Calculated properties

Calculations on the (110) facet of WPd2Ag (No. 123) (t_film = 3.9 Å) with r2SCAN+D3(BJ)-ATM yield a calculated energy band gap of 0.00 eV.
Calculations on the (10-11) facet of TaNiSi (No. 166) (t_film = 9.9 Å) with MS-PBEl (remark: doubtful: it includes the strain energy of another functional's geometry) yield a surface energy of 2.30 J/m².
Calculations on a Zr-on-Ta substitution (4-fold site) in ordered Ta5Ge2.5Si0.5 (No. 22) (1 out of 20) with DFT (PBEsol) yield a substitutional energy of -0.33 eV.
With PET-MAD-S 1.6+D3(BJ) (machine-learned potential), we obtain for a neutral vacancy on the Hf sublattice in HfAt4 (No. 2) (30-site supercell, μ_Hf at the Hf-rich limit) an E_f of 4.25 eV.
With optB88-vdW, we obtain for the (110) surface of TiRu2Si (Fm-3m) (6.3 Å film) a work function Φ of 4.67 eV.
With DFT (r2SCAN), we obtain for Bi substituting for Ni in L12 Ni3Fe (Pm-3m) (1 in 24) a density of electronic states g(E) within roughly 0.4 eV on either side of the Fermi level of 0.730 states/eV per atom, a spin polarization P close to the Fermi level of -61.52 % and a largest atomic spin magnetic moment of 3.162 μB.
With DFT (LDA), we obtain for GaGeO3 (No. 162) an effective mass of electrons of 0.26 m₀.
With MACE-MPA-0 (machine-learned potential), we obtain for a neutral O interstitial defect in SrSn2Te3 (No. 164) (24-atom supercell, referenced to the pure elements) an E_f of -2.02 eV.
With hybrid DFT (HSE06), we obtain for ordered BaMg0.25Cd0.75 (No. 229) an E_form of -0.25 eV atom⁻¹.
Calculations on the (11-20) surface of SnHgS2 (R-3m) (7.3 Å film) with DFT (PBEsol) yield a surface energy of 0.39 J/m².
Calculations on YScAl2N4 (No. 160) with DD-PBE0 yield a calculated max. energy gap near EF of 1.156 eV and a calculated HOMO-LUMO energy gap ΔEHL of 1.156 eV.
Calculations on Na2Te2AsPO10 (No. 1) with PBEsol+D3(BJ) (remark: doubtful) yield a hole conductivity effective mass (directional harmonic mean) of 1.237 m₀.
Calculations on a vanadium-on-Ti substitution in CaPd3Ti4O12 (No. 204) (1 out of 8) with AM05+U+SOC yield a cell spin magnetic moment of 1.003 μB, a largest atomic spin magnetic moment of 1.029 μB and a largest absolute orbital contribution to an atom's magnetic moment of 0.757 μB.
With HISS, we obtain for a neutral vacancy on the B sublattice (site 1 of 2) in La3B4 (No. 71) (35-atom simulation cell) a density of electronic states g(E) within roughly 0.4 eV on either side of the Fermi level of 0.512 states/eV per atom.
With DFT (r2SCAN), we obtain for a neutral vacancy on the Hf sublattice (site 4 of 5) in Hf12ZrAl3 (No. 123) (32-atom simulation cell) a density of electronic states g(E) within roughly 0.4 eV on either side of the Fermi level of 0.964 states/eV per atom.
Calculations on the (100) facet of Cu2SnS3 (No. 36) (t_film = 11.4 Å) with DFT (r2SCAN) yield a VBM depth below vacuum of 5.01 eV. Experiment gives Cu2SnS3 (Cc) an ionisation energy of 5.18 eV (powder, photoemission yield spectroscopy).
Calculations on a Bi-on-Ge substitution in orthorhombic Cu2CdGeS4 (1 out of 4) with DFT (r2SCAN) yield a calculated max. energy gap near EF of 0.909 eV and a calculated HOMO-LUMO energy gap ΔEHL of 0.000 eV. Measurements on undoped Cu2CdGeS4 (orthorhombic, Pmn21) find a band gap of 2.05 eV.
Calculations on a neutral vacancy on the Ni sublattice in PtPdNi4 (No. 216) (24-atom simulation cell) with DFT (r2SCAN) (remark: doubtful: the result may have an error that comes from the set-up or the analysis) yield an avg. 1NN radial relaxation around the defect (+ outward, − inward) of -0.134 Å.
Calculations on the (11-20) surface of Pt3CuAl6 (P3m1) (8.4 Å film) with mBEEF (remark: doubtful: it includes the strain energy of another functional's geometry) yield a surface energy of 1.53 J/m².
Calculations on Ca3CoMnO6 (No. 167) with DFT (PBEsol) yield a net magnetization of 0.55 μB per atom.
With rVV10, we obtain for a neutral Se vacancy (site 1 of 5) in NbW3Se5Te3 (P3m1) (36-atom cell) a density of electronic states g(E) within roughly 0.4 eV on either side of the Fermi level of 0.301 states/eV per atom.
Calculations on Rh substituting for Cd in chalcopyrite CdSnP2 (I-42d) (1 in 8) with DFT (LDA) yield a calculated HOMO-LUMO energy gap ΔEHL of 0.000 eV.
With hybrid DFT (HSE06), we obtain for the (100) facet of SrAgTeF (No. 129) (t_film = 6.4 Å) a calculated lowest direct bandgap of 1.165 eV.
Calculations on Sn substituting for Bi in Hf6VBi2 (P31m) (1 in 6) with DFT (r2SCAN) yield a substitutional energy of -0.51 eV.